Simulation summary

Compound & Space group & System & measured & Theory & Volume [Å³ per atom] \\
\hline
rock-salt cesium chloride & - & - & volume 43.24 Å³/atom (diffraction) & PBE+D3(BJ) & 42.4 \\
Ru2FeSn & Fm-3m & - & volume 14.91 Å³/atom (diffraction) & r²SCAN & 14.8 \\
Sr2V4O9F2 & C2/m & - & - & PBE+U & 12.4 \\
KLi$_4$VO$_5$ & P$\bar{1}$ & - & - & PBE+U & 10.8 \\
Co$_3$NiSi$_8$ & R$\bar{3}$m & ε_[1$\bar{1}$00] = -2%, uniaxial & - & GFN1-xTB (tight binding) & 13.8 \\
TaNb2VO10 & Pm & - & - & r²SCAN & 13.5 \\
AgCdC$_{12}$ & P6/mmm & - & - & GFN1-xTB (tight binding) & 14.7 \\
In$_2$AlN$_3$ & P3m1 & - & - & PBE+D3 & 14.2 \\